Relaxed structures from a DFT study of interstitial Pd in Ta3N5 (Cmcm)

They can include metastable forms and reference structures, such as a clean host or a free molecule. Learned potentials proposed many of the starting structures, and made any amorphous part.

A periodic cell (N50PdTa30), relaxed in r2SCAN with forces of up to 0.17 eV/Å left:
81
Lattice="0 -10.2616 0 0 0 10.2984 -9.6807 -5.1308 0" pbc="T T T"
Ta -7.769 -11.622 0.623
Ta -3.896 -11.634 0.631
Ta -5.827 -6.495 0.623
Ta -1.956 -6.511 0.623
Ta -0.019 -1.373 0.635
N -5.838 -12.222 0.755
N -7.765 -7.092 0.753
N -3.898 -7.104 0.756
N -0.023 -7.103 0.756
N -1.962 -1.984 0.754
N -7.773 -9.773 1.233
N -3.928 -9.776 1.222
N -0.003 -9.775 1.224
N -1.967 -4.682 1.242
N -5.832 -4.642 1.231
Ta -1.973 -3.118 2.543
N -7.77 -12.677 2.577
Ta -7.787 -8.232 2.573
Ta -3.913 -8.242 2.564
Ta -0.028 -8.243 2.57
N -1.964 -7.58 2.581
N -5.842 -7.547 2.577
Ta -5.84 -3.097 2.57
N -3.903 -2.427 2.562
N -0.026 -2.424 2.564
N -7.766 -9.758 3.928
N -3.871 -9.765 3.922
N -0.033 -9.766 3.923
N -1.947 -4.664 3.913
N -5.834 -4.626 3.927
N -1.959 -2.031 4.317
N -5.811 -12.203 4.374
N -7.792 -7.077 4.382
N -3.914 -7.09 4.389
N -0.009 -7.089 4.393
Ta -7.736 -11.606 4.53
Ta -3.864 -11.616 4.546
Ta -5.859 -6.475 4.528
Ta -1.959 -6.49 4.509
Ta -0.051 -1.352 4.551
Ta -9.658 -13.948 5.742
Ta -3.934 -8.819 5.735
Ta -7.784 -8.871 5.77
Ta -1.954 -3.781 5.769
Ta -5.808 -3.744 5.77
N -7.725 -13.387 5.907
N -5.865 -8.256 5.909
N -1.955 -8.307 5.907
N -3.87 -3.135 5.906
N -0.037 -3.136 5.912
N -7.762 -10.724 6.375
N -4.068 -10.721 6.403
N -9.519 -5.587 6.408
N -5.833 -5.593 6.375
N -1.963 -5.633 6.365
Pd -1.946 -10.518 6.528
N -5.811 -12.96 7.732
Ta -7.737 -12.261 7.73
Ta -3.862 -12.305 7.747
N -7.774 -7.833 7.739
N -3.901 -7.808 7.717
N -0.004 -7.806 7.715
Ta -5.834 -7.133 7.731
Ta -1.945 -7.146 7.742
N -1.952 -2.885 7.77
Ta -0.034 -2.043 7.752
N -3.839 -10.754 9.075
N -7.752 -10.737 9.076
N -5.836 -5.608 9.075
N -1.954 -5.636 9.077
N -0.061 -0.492 9.079
N -7.766 -13.42 9.534
N -5.825 -8.288 9.536
N -1.956 -8.314 9.534
N -3.897 -3.163 9.56
N -0.016 -3.167 9.564
Ta -7.762 -8.886 9.682
Ta -3.895 -8.899 9.672
Ta -0.023 -8.897 9.675
Ta -5.839 -3.758 9.685
Ta -1.96 -3.773 9.683

A periodic cell (N50PdTa30, charge +2), relaxed in r2SCAN:
81
Lattice="0 -10.2616 0 0 0 10.2984 -9.6807 -5.1308 0" pbc="T T T"
Ta -3.841 -11.655 0.635
Ta -7.721 -11.633 0.603
Ta -9.669 -6.523 0.637
Ta -5.791 -6.504 0.603
Ta -1.915 -6.518 0.635
N -5.785 -12.232 0.73
N -7.735 -7.103 0.727
N -9.657 -12.252 0.753
N -3.863 -7.119 0.754
N -1.918 -1.993 0.75
N -9.605 -14.926 1.186
N -7.737 -9.783 1.21
N -3.916 -9.796 1.188
N -5.79 -4.652 1.21
N -1.923 -4.663 1.227
Ta -9.653 -13.401 2.556
N -7.72 -12.704 2.557
Ta -7.72 -8.258 2.555
Ta -3.884 -8.269 2.559
N -5.806 -7.574 2.557
N -1.921 -7.61 2.558
N -9.669 -7.523 2.556
Ta -5.816 -3.123 2.556
Ta -1.929 -3.132 2.555
N -3.854 -2.4 2.554
N -9.594 -14.926 3.93
N -7.733 -9.784 3.903
N -3.913 -9.796 3.929
N -5.785 -4.652 3.905
N -1.908 -4.664 3.886
N -9.657 -12.253 4.361
N -5.784 -12.232 4.379
N -7.736 -7.105 4.385
N -3.864 -7.12 4.36
N -1.921 -1.996 4.358
Ta -3.841 -11.653 4.486
Ta -7.723 -11.634 4.513
Ta -9.671 -6.521 4.48
Ta -5.795 -6.503 4.513
Ta -1.916 -6.519 4.481
Ta -7.705 -8.903 5.744
Ta -3.835 -8.867 5.743
Ta -0.004 -8.868 5.748
Ta -5.811 -3.772 5.741
Ta -1.919 -3.785 5.728
N -1.917 -8.238 5.849
N -7.739 -13.441 5.903
N -9.653 -8.291 5.886
N -5.774 -8.307 5.902
N -3.86 -3.16 5.882
N -1.925 -5.621 6.337
N -7.718 -10.753 6.351
N -3.608 -10.748 6.404
N -5.805 -5.62 6.352
N -0.238 -0.49 6.401
N -9.679 -12.951 7.707
N -5.795 -12.954 7.707
Ta -7.725 -12.282 7.708
Pd -1.913 -10.452 7.708
N -7.715 -7.842 7.707
N -3.836 -7.816 7.706
Ta -9.667 -7.291 7.706
Ta -5.777 -7.148 7.708
Ta -1.915 -7.089 7.707
N -1.916 -2.93 7.705
Ta -3.841 -2.152 7.707
N -3.61 -10.745 9.006
N -0.227 -0.487 9.005
N -7.714 -10.753 9.06
N -5.799 -5.62 9.059
N -1.915 -5.621 9.075
N -7.741 -13.444 9.512
N -9.655 -8.29 9.528
N -5.775 -8.306 9.514
N -3.86 -3.157 9.533
N -1.92 -8.238 9.566
Ta -7.708 -8.902 9.663
Ta -3.838 -8.868 9.674
Ta -0.008 -8.869 9.664
Ta -5.815 -3.771 9.671
Ta -1.922 -3.783 9.682

A periodic cell (N50PdTa30, charge +3, atomic moments summing to 0.8 μB), relaxed in r2SCAN with forces of up to 0.16 eV/Å left:
81
Lattice="0 -10.2616 0 0 0 10.2984 -9.6807 -5.1308 0" pbc="T T T"
Ta -3.879 -11.632 0.523
Ta -7.772 -11.633 0.61
Ta -9.674 -6.504 0.607
Ta -5.833 -6.524 0.621
Ta -1.928 -6.53 0.623
N -7.753 -7.12 0.746
N -0.015 -7.116 0.744
N -5.804 -12.221 0.775
N -3.886 -7.138 0.759
N -1.96 -1.965 0.782
N -7.767 -9.788 1.213
N -3.885 -9.813 1.232
N -0.006 -9.789 1.21
N -5.881 -4.662 1.215
N -1.883 -4.665 1.214
Ta -5.9 -13.357 2.507
Ta -3.891 -8.297 2.531
Ta -1.873 -3.104 2.516
N -7.793 -12.664 2.554
Ta -7.751 -8.276 2.56
Ta -0.025 -8.276 2.557
N -5.822 -7.596 2.586
N -1.947 -7.597 2.58
N -9.656 -7.53 2.564
N -3.884 -2.754 2.689
Pd -3.876 -4.8 3.636
N -9.68 -14.921 3.923
N -7.741 -9.789 3.926
N -5.92 -4.679 3.885
N -1.823 -4.685 3.885
N -3.875 -9.736 3.993
N -3.88 -6.841 4.293
N -9.66 -12.272 4.389
N -5.816 -12.261 4.361
N -7.787 -7.135 4.398
N -1.957 -1.999 4.365
Ta -7.742 -11.635 4.517
Ta -3.885 -11.645 4.536
Ta -0.023 -1.375 4.515
Ta -5.886 -6.569 4.557
Ta -1.875 -6.572 4.564
Ta -7.756 -8.91 5.781
Ta -0.008 -8.916 5.776
Ta -5.848 -3.752 5.839
Ta -1.923 -3.748 5.84
N -7.753 -13.443 5.911
Ta -3.882 -8.96 5.862
N -5.792 -8.278 5.885
N -1.961 -8.283 5.889
N -0.007 -3.181 5.907
N -3.881 -3.124 5.923
N -7.743 -10.761 6.367
N -3.893 -10.771 6.403
N -5.849 -5.613 6.377
N -1.93 -5.612 6.377
N -0.047 -0.502 6.369
N -5.822 -12.991 7.715
Ta -7.762 -12.278 7.73
N -3.878 -7.851 7.737
N -7.744 -7.842 7.708
N -0.013 -7.839 7.712
Ta -9.668 -7.15 7.733
Ta -5.811 -7.143 7.737
Ta -1.935 -7.143 7.738
N -1.937 -2.732 7.712
Ta -3.875 -2.057 7.736
N -7.76 -10.751 9.06
N -3.877 -10.754 9.07
N -9.673 -5.62 9.06
N -5.798 -5.625 9.076
N -1.965 -5.628 9.075
N -7.749 -13.424 9.535
N -5.819 -8.295 9.534
N -1.943 -8.296 9.537
N -3.878 -3.176 9.533
N -0.013 -3.16 9.531
Ta -7.76 -8.899 9.668
Ta -3.883 -8.864 9.683
Ta -0.006 -8.899 9.667
Ta -5.831 -3.783 9.677
Ta -1.937 -3.788 9.679

A periodic cell (N50PdTa30, charge +1, atomic moments summing to 0.9 μB), relaxed in r2SCAN:
81
Lattice="0 -10.2616 0 0 0 10.2984 -9.6807 -5.1308 0" pbc="T T T"
Ta -7.748 -11.635 0.635
Ta -3.875 -11.622 0.613
Ta -5.808 -6.49 0.613
Ta -1.934 -6.502 0.634
Ta 0 -1.366 0.634
N -5.817 -12.224 0.744
N -3.875 -7.09 0.745
N -7.745 -7.098 0.761
N -0.004 -7.098 0.751
N -1.946 -1.964 0.764
N -7.727 -9.777 1.211
N -3.879 -9.77 1.22
N -0.004 -9.777 1.232
N -5.819 -4.641 1.221
N -1.969 -4.645 1.214
N -7.754 -12.663 2.566
Ta -7.749 -8.242 2.569
Ta -3.897 -8.241 2.567
Ta -0.016 -8.243 2.566
N -5.809 -7.561 2.567
N -1.941 -7.536 2.566
Ta -5.814 -3.112 2.566
Ta -1.963 -3.11 2.568
N -3.889 -2.427 2.567
N -0.007 -2.447 2.569
N -9.679 -14.906 3.9
N -7.713 -9.776 3.926
N -3.874 -9.769 3.915
N -5.813 -4.641 3.913
N -1.972 -4.645 3.927
N -5.819 -12.225 4.386
N -7.746 -7.097 4.373
N -3.876 -7.091 4.385
N -0.006 -7.099 4.377
N -1.949 -1.962 4.369
Ta -7.751 -11.632 4.501
Ta -3.879 -11.62 4.525
Ta -5.811 -6.49 4.524
Ta -1.936 -6.503 4.505
Ta -0.005 -1.365 4.504
Ta -0.006 -8.899 5.747
Ta -7.756 -8.875 5.755
Ta -3.89 -8.889 5.755
Ta -5.798 -3.759 5.756
Ta -1.937 -3.742 5.751
N -7.741 -13.415 5.896
N -5.817 -8.292 5.909
N -1.943 -8.281 5.893
N -3.868 -3.155 5.903
N -0.004 -3.112 5.864
N -7.862 -10.742 6.392
N -3.889 -10.738 6.365
N -5.806 -5.609 6.363
N -1.829 -5.606 6.391
N -0.011 -0.479 6.355
N -5.8 -12.974 7.717
Ta -7.745 -12.37 7.716
Ta -3.861 -12.267 7.718
Pd -9.665 -10.329 7.732
N -0.001 -7.994 7.715
N -7.754 -7.795 7.713
N -3.876 -7.822 7.716
Ta -1.927 -7.228 7.718
Ta -9.68 -7.107 7.719
Ta -5.809 -7.14 7.718
N -1.934 -2.67 7.716
N -7.846 -10.742 9.04
N -1.839 -5.606 9.042
N -3.884 -10.738 9.068
N -5.8 -5.61 9.069
N -0.004 -0.48 9.079
N -7.743 -13.417 9.537
N -5.82 -8.296 9.524
N -1.944 -8.283 9.541
N -3.868 -3.155 9.533
N -0.005 -3.116 9.567
Ta -7.758 -8.876 9.685
Ta -3.892 -8.889 9.677
Ta -0.009 -8.9 9.683
Ta -5.802 -3.757 9.673
Ta -1.939 -3.743 9.687

A periodic cell (N50PdTa30), relaxed in r2SCAN with forces of up to 0.11 eV/Å left:
81
Lattice="0 -10.2616 0 0 0 10.2984 -9.6807 -5.1308 0" pbc="T T T"
Ta -7.786 -11.703 0.58
Ta -3.826 -11.705 0.579
Ta -9.658 -6.518 0.606
Ta -5.807 -6.483 0.604
Ta -1.954 -6.518 0.609
N -5.808 -12.235 0.732
N -7.726 -7.125 0.745
N -3.893 -7.127 0.741
N -0.036 -7.135 0.739
N -1.899 -2.005 0.74
N -7.935 -9.802 1.24
N -3.692 -9.805 1.237
N -0.003 -9.797 1.212
N -1.941 -4.666 1.212
N -5.809 -4.636 1.204
Pd -5.816 -9.981 1.37
N -7.756 -12.711 2.549
N -3.865 -2.447 2.549
Ta -0.022 -8.259 2.561
Ta -7.74 -8.216 2.588
Ta -3.892 -8.215 2.584
N -9.675 -7.556 2.572
N -1.946 -7.556 2.567
N -5.81 -7.39 2.612
Ta -5.818 -3.118 2.57
Ta -1.931 -3.127 2.565
N -7.705 -9.766 3.917
N -3.902 -9.767 3.914
N -0.005 -9.781 3.914
N -1.925 -4.65 3.914
N -5.806 -4.629 3.914
N -9.678 -12.232 4.365
N -5.81 -12.214 4.365
N -7.752 -7.093 4.398
N -3.864 -7.095 4.393
N -1.94 -1.971 4.368
Ta -7.745 -11.62 4.514
Ta -3.869 -11.62 4.513
Ta -5.807 -6.487 4.515
Ta -1.927 -6.499 4.524
Ta -0.005 -1.369 4.522
Ta -9.677 -14.027 5.755
Ta -7.747 -8.886 5.768
Ta -3.868 -8.886 5.764
Ta -1.938 -3.763 5.757
Ta -5.808 -3.749 5.753
N -7.743 -13.414 5.893
N -5.804 -8.276 5.894
N -1.927 -8.295 5.893
N -3.869 -3.153 5.893
N -0.002 -3.165 5.893
N -7.766 -10.745 6.358
N -3.853 -10.745 6.356
N -5.808 -5.582 6.375
N -1.937 -5.614 6.364
N -0.002 -0.483 6.365
N -9.679 -12.972 7.714
N -5.804 -12.953 7.715
Ta -7.738 -12.279 7.707
Ta -3.855 -12.28 7.705
N -7.744 -7.83 7.698
N -3.864 -7.832 7.699
Ta -9.664 -7.157 7.709
Ta -1.927 -7.158 7.709
Ta -5.794 -7.14 7.682
N -1.929 -2.711 7.712
N -5.807 -5.598 9.05
N -7.727 -10.755 9.056
N -3.888 -10.756 9.054
N -9.678 -5.631 9.06
N -1.927 -5.633 9.061
N -7.758 -13.432 9.528
N -9.661 -8.311 9.515
N -1.952 -8.314 9.513
N -5.808 -8.245 9.454
N -3.854 -3.171 9.526
Ta -5.81 -3.769 9.645
Ta -7.724 -8.905 9.675
Ta -3.897 -8.906 9.672
Ta -0.03 -8.914 9.66
Ta -1.912 -3.784 9.661

A periodic cell (N50PdTa30, charge +1, atomic moments summing to 0.9 μB), relaxed in r2SCAN:
81
Lattice="0 -10.2616 0 0 0 10.2984 -9.6807 -5.1308 0" pbc="T T T"
Ta -3.863 -11.664 0.605
Ta -7.747 -11.65 0.6
Ta -9.677 -6.544 0.606
Ta -5.815 -6.548 0.598
Ta -1.952 -6.53 0.609
N -5.811 -12.268 0.742
N -7.75 -7.178 0.711
N -0.011 -7.133 0.745
N -3.886 -7.133 0.752
N -1.935 -1.996 0.755
N -9.583 -14.941 1.243
N -7.752 -9.809 1.206
N -3.869 -9.813 1.214
N -5.923 -4.683 1.242
N -1.954 -4.679 1.215
Ta -5.829 -13.319 2.566
N -7.754 -12.56 2.568
Ta -7.756 -8.312 2.565
Ta -3.891 -8.284 2.564
Ta -0.01 -8.181 2.566
N -5.823 -7.621 2.566
N -1.954 -7.581 2.565
Pd -7.757 -5.089 2.564
Ta -1.946 -3.148 2.565
N -3.875 -2.467 2.566
N -0.001 -2.483 2.565
N -9.575 -14.939 3.892
N -7.749 -9.809 3.928
N -3.864 -9.812 3.918
N -5.921 -4.681 3.892
N -1.947 -4.679 3.92
N -5.812 -12.266 4.388
N -7.752 -7.176 4.418
N -3.887 -7.133 4.376
N -0.013 -7.133 4.386
N -1.936 -1.997 4.375
Ta -3.866 -11.661 4.53
Ta -7.75 -11.649 4.537
Ta -5.818 -6.546 4.534
Ta -1.955 -6.53 4.526
Ta 0.001 -1.412 4.529
Ta -7.751 -8.92 5.779
Ta -3.876 -8.929 5.759
Ta -0.004 -8.919 5.783
Ta -5.819 -3.786 5.779
Ta -1.943 -3.797 5.759
N -7.749 -13.451 5.905
N -5.805 -8.324 5.912
N -1.936 -8.326 5.895
N -3.879 -3.196 5.898
N -0.009 -3.193 5.913
N -7.753 -10.773 6.381
N -3.883 -10.78 6.368
N -5.785 -5.643 6.358
N -1.942 -5.647 6.368
N -0.04 -0.513 6.357
N -5.814 -13.016 7.717
Ta -7.738 -12.307 7.717
N -3.866 -7.861 7.715
N -0.001 -7.887 7.716
N -7.747 -7.842 7.716
Ta -5.79 -7.177 7.716
Ta -1.941 -7.177 7.716
N -1.947 -2.728 7.717
Ta -3.859 -2.049 7.718
Ta -0.007 -2.048 7.718
N -7.747 -10.775 9.052
N -3.876 -10.78 9.063
N -5.781 -5.643 9.07
N -1.935 -5.648 9.061
N -0.033 -0.513 9.073
N -7.75 -13.455 9.53
N -5.807 -8.325 9.52
N -1.937 -8.327 9.538
N -3.88 -3.198 9.537
N -0.01 -3.195 9.519
Ta -7.754 -8.919 9.648
Ta -0.006 -8.917 9.647
Ta -3.878 -8.928 9.67
Ta -5.822 -3.786 9.65
Ta -1.947 -3.798 9.67

A periodic cell (N100PdTa60, charge +2), relaxed in r2SCAN with forces of up to 0.11 eV/Å left:
161
Lattice="5.8084 -5.1308 10.2984 5.8084 -5.1308 -10.2984 13.553 5.1308 0" pbc="T T T"
Ta 15.489 -1.362 -9.681
N 13.547 -1.948 -9.537
N 5.816 -4.643 -9.074
Ta 9.683 -3.12 -7.721
Ta 13.546 -3.099 -7.725
N 11.616 -2.393 -7.727
N 15.481 -2.413 -7.725
N 9.689 -4.655 -6.371
N 5.803 -4.637 -6.374
N 13.559 -4.629 -6.373
N 15.497 0.487 -6.375
N 9.687 -1.983 -5.904
N 13.551 -1.958 -5.907
N 17.42 -1.959 -5.904
N 21.315 -1.937 -5.946
Ta 7.745 -1.366 -5.771
Ta 11.623 -1.36 -5.759
Ta 15.486 -1.363 -5.766
Ta 19.344 -1.351 -5.765
Ta 9.683 -6.471 -5.667
Ta 17.431 -3.752 -4.541
Ta 5.815 -3.747 -4.54
Ta 9.687 -3.72 -4.534
Ta 13.56 -3.748 -4.526
Ta 15.492 1.379 -4.541
N 7.748 -3.15 -4.387
N 3.876 -3.15 -4.389
N 11.625 -3.141 -4.387
N 15.495 -3.15 -4.386
N 19.368 -3.139 -4.393
N 13.556 1.984 -4.395
N 9.685 -5.603 -3.913
N 13.559 -5.6 -3.92
N 7.759 -0.476 -3.928
N 11.623 -0.468 -3.925
N 15.488 -0.469 -3.925
N 19.365 -0.466 -3.924
N 11.627 -7.831 -2.569
Ta 13.562 -7.144 -2.576
N 5.818 -2.693 -2.573
N 9.684 -2.692 -2.582
N 13.561 -2.692 -2.569
N 17.432 -2.676 -2.58
N 21.297 -2.7 -2.565
Ta 3.878 -2.005 -2.601
Ta 7.76 -1.996 -2.58
Ta 11.627 -2.005 -2.571
Ta 15.493 -1.995 -2.589
Ta 19.371 -1.996 -2.589
N 11.615 2.431 -2.579
N 15.485 2.434 -2.574
Ta 13.546 3.124 -2.579
Ta 9.691 -7.163 -2.542
N 9.693 -5.617 -1.226
N 13.567 -5.614 -1.227
N 17.422 -5.6 -1.249
N 21.295 -5.612 -1.232
N 3.89 -0.475 -1.227
N 7.732 -0.465 -1.227
N 11.608 -0.476 -1.226
N 15.461 -0.467 -1.232
N 19.402 -0.467 -1.231
N 9.693 -8.301 -0.763
N 13.569 -8.289 -0.76
N 7.75 -3.151 -0.766
N 11.616 -3.166 -0.774
N 3.875 -3.146 -0.797
N 9.673 1.977 -0.764
N 13.549 1.973 -0.763
Ta 17.427 -3.796 -0.697
Ta 5.83 -3.736 -0.671
N 15.499 -3.133 -0.74
N 19.357 -3.134 -0.737
Ta 15.473 1.394 -0.669
Ta 11.636 -8.893 -0.618
Ta 9.687 -3.762 -0.624
Ta 13.542 -3.767 -0.626
Ta 21.313 -3.769 -0.623
Ta 7.739 1.387 -0.618
Ta 11.607 1.377 -0.617
Ta 9.711 -6.492 0.626
Ta 13.564 -6.495 0.621
Ta 17.427 -6.476 0.64
Ta 3.876 -1.363 0.578
Ta 11.593 -1.359 0.615
Ta 15.416 -1.417 0.585
Ta 19.438 -1.416 0.584
Ta 7.744 -1.347 0.614
Ta 13.55 3.772 0.616
N 9.676 -1.97 0.745
N 11.613 3.162 0.748
N 11.633 -7.103 0.76
N 15.499 -7.101 0.766
N 5.814 -1.976 0.772
N 13.512 -1.988 0.755
N 21.344 -1.986 0.758
N 17.428 -1.7 0.837
N 15.489 3.155 0.773
N 9.694 -4.64 1.221
N 13.553 -4.646 1.221
N 17.426 -4.561 1.171
N 21.305 -4.645 1.221
N 3.883 0.47 1.228
N 7.733 0.502 1.225
N 11.601 0.491 1.225
N 5.957 -4.667 1.258
N 15.343 0.462 1.258
Pd 17.427 0.349 1.493
N 3.875 -2.762 2.449
Ta 11.624 -8.24 2.572
N 9.695 -7.553 2.579
N 13.565 -7.561 2.576
Ta 5.886 -3.084 2.617
Ta 9.697 -3.106 2.573
Ta 13.542 -3.122 2.581
Ta 17.425 -3.111 2.623
Ta 21.313 -3.12 2.581
N 7.788 -2.382 2.579
N 11.614 -2.416 2.579
N 15.48 -2.442 2.562
N 19.375 -2.44 2.565
Ta 11.594 2.027 2.568
Ta 15.416 2.048 2.617
N 13.51 2.741 2.579
N 5.871 -4.638 3.941
N 9.682 -4.637 3.92
N 13.553 -4.648 3.921
N 17.422 -4.636 3.918
N 11.618 0.496 3.923
N 15.436 0.493 3.941
N 11.624 -7.092 4.387
N 9.685 -1.958 4.399
N 13.55 -1.972 4.387
N 21.307 -1.967 4.386
N 5.795 -1.937 4.355
N 17.427 -1.949 4.389
Ta 9.688 -6.488 4.52
Ta 11.617 -1.356 4.527
Ta 15.474 -1.365 4.532
Ta 19.378 -1.366 4.527
Ta 7.762 -1.343 4.537
Ta 5.816 -3.765 5.781
Ta 9.678 -3.751 5.761
Ta 13.557 -3.756 5.764
Ta 17.427 -3.748 5.778
Ta 15.49 1.365 5.781
N 3.875 -3.158 5.921
N 11.618 -3.156 5.904
N 7.743 -3.142 5.904
N 15.49 -3.149 5.904
N 9.679 -5.604 6.369
N 11.625 -0.473 6.373
N 15.489 -0.479 6.377
N 19.357 -0.478 6.377
N 9.684 -2.706 7.721
N 13.551 -2.702 7.718
Ta 11.621 -2.022 7.697
Ta 15.487 -2.018 7.723
N 19.371 -0.48 9.071
N 11.617 -3.101 9.55
Ta 9.69 -3.746 9.683

A periodic cell (N100PdTa60, charge +4), relaxed in r2SCAN with forces of up to 0.12 eV/Å left:
161
Lattice="5.8084 -5.1308 10.2984 5.8084 -5.1308 -10.2984 13.553 5.1308 0" pbc="T T T"
Ta 15.489 -1.366 -9.689
N 13.558 -1.957 -9.53
N 5.805 -4.643 -9.06
Ta 9.672 -3.095 -7.706
Ta 13.539 -3.101 -7.722
N 11.62 -2.405 -7.721
N 15.49 -2.391 -7.701
N 5.889 -4.646 -6.351
N 9.677 -4.634 -6.374
N 13.542 -4.637 -6.379
N 15.397 0.488 -6.355
N 13.557 -1.951 -5.885
N 17.424 -1.969 -5.906
N 21.291 -1.958 -5.896
N 9.672 -1.95 -5.908
Ta 9.685 -6.486 -5.769
Ta 11.611 -1.353 -5.767
Ta 15.488 -1.367 -5.812
Ta 19.353 -1.367 -5.809
Ta 7.747 -1.343 -5.772
Ta 13.512 -3.77 -4.553
Ta 17.426 -3.764 -4.592
Ta 9.673 -3.755 -4.533
Ta 5.81 -3.696 -4.545
Ta 15.484 1.434 -4.542
N 7.737 -3.156 -4.38
N 3.868 -3.144 -4.374
N 11.599 -3.141 -4.395
N 13.55 1.971 -4.377
N 15.476 -3.17 -4.347
N 19.377 -3.169 -4.348
N 9.701 -5.605 -3.928
N 13.538 -5.606 -3.928
N 7.739 -0.465 -3.929
N 11.593 -0.467 -3.928
N 15.716 -0.466 -3.878
N 19.135 -0.466 -3.875
N 11.642 -7.842 -2.575
Ta 9.745 -7.127 -2.575
Ta 13.568 -7.133 -2.575
N 5.797 -2.662 -2.575
N 9.658 -2.688 -2.574
N 13.48 -2.683 -2.574
N 21.373 -2.686 -2.575
N 17.427 -2.501 -2.57
Ta 15.362 -2.126 -2.571
Ta 19.488 -2.125 -2.572
Ta 7.737 -1.985 -2.573
Ta 11.557 -1.992 -2.574
Ta 3.869 -1.938 -2.573
Pd 17.424 -0.331 -2.578
N 11.614 2.442 -2.574
N 15.49 2.464 -2.575
Ta 13.544 3.135 -2.574
N 15.714 -0.464 -1.274
N 19.138 -0.465 -1.277
N 9.7 -5.605 -1.221
N 13.539 -5.606 -1.221
N 17.426 -5.579 -1.23
N 21.315 -5.6 -1.221
N 3.873 -0.46 -1.206
N 7.738 -0.464 -1.219
N 11.595 -0.467 -1.22
N 9.702 -8.275 -0.752
N 13.56 -8.27 -0.75
N 7.735 -3.155 -0.767
N 15.474 -3.168 -0.797
N 19.379 -3.168 -0.797
N 3.867 -3.138 -0.769
N 11.597 -3.142 -0.753
N 9.678 1.993 -0.759
N 13.551 1.971 -0.77
Ta 11.631 -8.88 -0.611
Ta 9.671 -3.755 -0.617
Ta 13.509 -3.771 -0.596
Ta 17.426 -3.762 -0.561
Ta 21.344 -3.764 -0.594
Ta 5.807 -3.698 -0.605
Ta 7.746 1.388 -0.623
Ta 11.61 1.381 -0.625
Ta 15.485 1.431 -0.607
Ta 9.686 -6.486 0.621
Ta 13.551 -6.499 0.626
Ta 17.428 -6.51 0.619
Ta 11.61 -1.353 0.62
Ta 3.87 -1.335 0.647
Ta 7.746 -1.343 0.624
Ta 13.547 3.78 0.612
N 5.798 -1.977 0.749
N 13.556 -1.95 0.738
N 21.293 -1.958 0.748
Ta 15.489 -1.37 0.667
Ta 19.355 -1.369 0.662
N 11.618 -7.098 0.776
N 15.49 -7.095 0.769
N 17.426 -1.966 0.757
N 9.672 -1.95 0.76
N 11.62 3.169 0.765
N 15.487 3.15 0.751
N 5.887 -4.647 1.201
N 9.676 -4.634 1.226
N 13.54 -4.637 1.23
N 17.426 -4.632 1.224
N 21.325 -4.641 1.236
N 3.872 0.501 1.236
N 7.735 0.503 1.229
N 11.611 0.502 1.232
N 15.398 0.488 1.205
Ta 11.623 -8.239 2.567
N 9.674 -7.559 2.581
N 13.548 -7.544 2.581
Ta 5.814 -3.109 2.582
Ta 9.671 -3.095 2.556
Ta 13.538 -3.101 2.573
Ta 17.425 -3.098 2.596
Ta 21.3 -3.111 2.565
N 3.865 -2.429 2.571
N 7.74 -2.413 2.569
N 11.619 -2.406 2.573
N 15.491 -2.391 2.551
N 19.362 -2.391 2.553
Ta 11.615 2.034 2.552
Ta 15.491 2.02 2.586
N 13.553 2.739 2.597
N 5.807 -4.643 3.911
N 9.681 -4.632 3.912
N 13.544 -4.628 3.921
N 17.421 -4.628 3.918
N 11.617 0.497 3.924
N 15.514 0.49 3.914
N 11.606 -7.11 4.402
N 5.809 -1.967 4.373
N 9.681 -1.967 4.38
N 13.558 -1.957 4.38
N 17.428 -1.96 4.385
N 21.296 -1.982 4.401
Ta 9.678 -6.465 4.503
Ta 7.742 -1.369 4.524
Ta 11.618 -1.38 4.532
Ta 15.489 -1.366 4.542
Ta 19.354 -1.35 4.538
Ta 15.533 1.368 5.744
Ta 5.822 -3.749 5.761
Ta 9.682 -3.732 5.764
Ta 13.555 -3.744 5.771
Ta 17.419 -3.75 5.774
N 3.893 -3.145 5.901
N 7.751 -3.14 5.9
N 11.62 -3.118 5.903
N 15.487 -3.137 5.909
N 9.68 -5.592 6.356
N 11.618 -0.45 6.379
N 15.506 -0.469 6.371
N 19.365 -0.472 6.368
N 9.687 -2.699 7.723
N 13.552 -2.686 7.724
Ta 11.624 -1.992 7.723
Ta 15.49 -2.004 7.724
N 19.368 -0.472 9.081
N 11.619 -3.117 9.546
Ta 9.682 -3.731 9.685
